compound & space group & case & theory & remark & magnetic moment [μB per atom] & lab value \\
\hline
Y₂TiInN & P4/mmm & keeping the Y₂HfInN lattice & rev-vdW-DF2 & - & 0.2 & - \\
Mn₃ZnC & Pm-3m & -1.2% equibiaxial strain in (110) & DFT-r2SCAN & - & 1.9 & unstrained Mn3ZnC (perovskite, Pm-3m): saturation moment per atom = 0.948 μB (printed per Mn atom) \\
tetragonal perovskite SRO & I4/mcm & +1% equibiaxial strain in (110) & DFT-HSE06 & - & 0.4 & unstrained SrRuO3 (perovskite): saturation moment per atom = 0.32 μB (approximate, ground state) \\
pyrochlore Lu2V2O7 & Fd-3m & at 6 GPa & revTPSS & - & 0.2 & Lu2V2O7 (Fd-3m): net moment = 0.176 μB/atom (at 5 K, by magnetisation measurements, on a polycrystal) \\
CeHI₂ & P6₃/mmc & - & HSE06+D3(BJ) & - & 0.2 & - \\
cubic perovskite strontium ferrate(IV) & - & +3% uniaxial deformation along [001] & HISS & - & 0.8 & unstrained SrFeO3 (Pm-3m): saturation moment per atom = 0.7 μB (in a saturating field, 4 K, pulsed-field magnetization along [111]) \\
AgNi₂AlO₄ & I-42m & -1.2% equibiaxial strain in (110) & PBEsol+U & - & 0.5 & - \\
PdRuF6 & R-3 & - & DFT-HSE06 & - & 0.5 & - \\
HfCoPt₂ & P4/mmm & - & optB88-vdW & - & 0.2 & - \\
NiLi₇ & Fm-3m & keeping the NiAg₇ lattice & HISS & - & 0.1 & - \\
Ti₂CuPd₅ & I4/mmm & - & PBEsol+SOC & - & 0.1 & - \\
ReFe₂Ni & P4/mmm & external pressure of 2.5 GPa & SOGGA & doubtful: it relaxed to a cell whose proportions differ from the given one's by over 8% & 0.3 & - \\
ilmenite nickel titanate & R-3 & -1.5% uniaxial deformation along [0001], cell otherwise fixed & DFT-PBEsol & not the ground state & 0.4 & unstrained NiTiO3 (R-3): saturation moment per atom = 0.446 μB (in a saturating field, 1.5 K, pulsed-field magnetisation) \\
MnFe₂CuN & P4/mmm & - & DFT-r2SCAN & - & 1.8 & - \\
copper(II) orthovanadate & P-1 & - & OFR2 & - & 0.2 & - \\
Rh₂Cu₃ & I4/mmm & external pressure of 16 GPa & DFT-PBEsol & doubtful & 0.0 & - \\